DFT results

Li4Ag2ZnGe in R3m (-0.75% uniaxial strain along [0001]) was studied in SevenNet-0 (machine-learned potential), where its volume per atom equals 15.8 Å³ per atom. LiCo3O6 in C2/m ((001)-plane biaxial strain: +2%) was studied in PET-OMat-S (machine-learned potential), where its volume per atom equals 10.5 Å³ per atom. pyrite-type RuTe2 was studied in PBE, where its volume per atom equals 22.5 Å³ per atom. When it is measured, the volume is 21.75 Å³/atom (diffraction). Within PBE, half-Heusler YAuSn is found to have a volume per atom of 25.5 Å³ per atom. Experiment gives YAuSn (P63mc) a volume of 22.87 Å³/atom (diffraction). PbSn4S5 in I4/mmm was studied in WC, where its volume per atom equals 24.6 Å³ per atom. Sr2TiSnO6 in P4/m ((110)-plane biaxial strain: -0.75%) was studied in rigid-ion Morse (force field) (remark: doubtful), where its volume per atom equals 12.6 Å³ per atom. Within MACE-MPA-0 (machine-learned potential), zinc-blende ZnS in F-43m (-1% uniaxial strain along [111]) is found to have a volume per atom of 20.1 Å³ per atom. In the lab, unstrained ZnS (F-43m) shows a volume of 19.09 Å³/atom (diffraction). Sn5Ge5Si6 in Cm ((001)-plane biaxial strain: +0.75%) was studied in PET-OMat-S (machine-learned potential), where its volume per atom equals 26.3 Å³ per atom. InSe in I4/mcm was studied in PET-OMAD-S (machine-learned potential), where its volume per atom equals 26.4 Å³ per atom. Within r2SCAN, ThIrGa in P-62m is found to have a volume per atom of 20.5 Å³ per atom. Within LDA, Cs6OBr4 in R-3c is found to have a volume per atom of 38.2 Å³ per atom. Within PBE+D3(BJ), MoReS4 in P-6m2 is found to have a volume per atom of 17.0 Å³ per atom. Within PBE, GaBi in R-3m is found to have a volume per atom of 26.9 Å³ per atom. Sn2Ge3Se2Te3 in Cm ((001)-plane biaxial strain: +3%) was studied in PET-OMAD-S (machine-learned potential), where its volume per atom equals 27.9 Å³ per atom. Within r2SCAN, cubic SnP is found to have a volume per atom of 21.4 Å³ per atom. Within LDA, SrZrO3 in Imma is found to have a volume per atom of 13.4 Å³ per atom. When SrZrO3 (Pnma) is measured, the volume is 13.79 Å³/atom (diffraction). MgZn2O3 in Cmc21 ((010)-plane biaxial strain: +2%) was studied in PET-OMAD-S+D3(BJ) (machine-learned potential), where its volume per atom equals 11.8 Å³ per atom. LiMn2S4 in Fd-3m was studied in SevenNet-0 (machine-learned potential), where its volume per atom equals 17.1 Å³ per atom. SiO2 in C2 was studied in PBEsol, where its volume per atom equals 17.3 Å³ per atom. Experiment gives SiO2 (P3221) a volume of 12.56 Å³/atom (298 K, diffraction). FeB in I41/amd was studied in PBE, where its volume per atom equals 8.0 Å³ per atom. When FeB (Pnma) is measured, the volume is 8.23 Å³/atom (300 K, diffraction). Si2Ge in P63/mmc (15 GPa) was studied in PBEsol, where its volume per atom equals 13.9 Å³ per atom. SnZnS2 in R-3m (+2% [0001] uniaxial strain) was studied in rev-vdW-DF2, where its volume per atom equals 25.3 Å³ per atom. Within PBEsol, Zn2Re2O7 in Fd-3m is found to have a volume per atom of 11.6 Å³ per atom. Within PBE, FeCo3 in Pmm2 ((010)-plane biaxial strain: -2%) is found to have a volume per atom of 10.8 Å³ per atom. Within PBE, Nd2Cr17B3 in R-3m is found to have a volume per atom of 13.2 Å³ per atom. CuAu-ordered CuInSe2 (+3% [001] uniaxial strain) was studied in r2SCAN, where its volume per atom equals 24.8 Å³ per atom. Experimentally, unstrained CuInSe2 (I-42d) has a volume of 24.26 Å³/atom (diffraction). Within SevenNet-l3i5 (machine-learned potential), InN in P-6m2 is found to have a volume per atom of 13.7 Å³ per atom. In experiments on InN (P63mc), the volume is 15.39 Å³/atom (diffraction). Within r2SCAN, In3Ga2P2As3 in R3m ((0001)-plane biaxial strain: +1%) is found to have a volume per atom of 25.5 Å³ per atom. Ag2ZnPbS4 in I-42m was studied in PBE+D3(BJ), where its volume per atom equals 23.3 Å³ per atom. Within rVV10, h-BN in P63/mmc ((0001)-plane biaxial strain: +2.4%) is found to have a volume per atom of 9.6 Å³ per atom. In the lab, unstrained BN (P63/mmc) shows a volume of 9.04 Å³/atom (diffraction). Mo in Im-3m was studied in PET-OMAD-S (machine-learned potential), where its volume per atom equals 15.3 Å³ per atom. In experiments on it, the volume is 15.59 Å³/atom (diffraction). Within PET-OMAD-S (machine-learned potential), ZrS2 in P21/c is found to have a volume per atom of 19.8 Å³ per atom.